DFT results

compound & symmetry & case & method & calculated band gap [eV] & lab value \\
\hline
ZnMgTe2 & No. 156 & - & WC & 1.24 & - \\
AlPO4 & No. 152 & in the FePO4 lattice & HSE03 & 6.85 & unstrained AlPO4 (phase not stated): optical gap 8.1 eV \\
rutile-type SiO2 & - & - & PBE0@PBE & 8.26 & optical gap 8.75 eV (single crystal, 290 K, optical absorption threshold) \\
CsSc3Au2Te6 & C2/m & - & DFT-PBE & 0.00 & - \\
SnSiO4 & Cmmm & +0.5% uniaxial strain along [100] & HSE06@PBE & 3.62 & - \\
Ni3GeSi & Cmcm & +4.5% shear strain between [001] and [100] & DFT-PBE & 0.00 & - \\
WZrSi2 & No. 47 & under 6 GPa pressure & DFT-PBEsol & 0.00 & - \\
Ge2SSe3 & C2 & +1.6% uniaxial strain along [001] & HSE06@PBE & 2.66 & - \\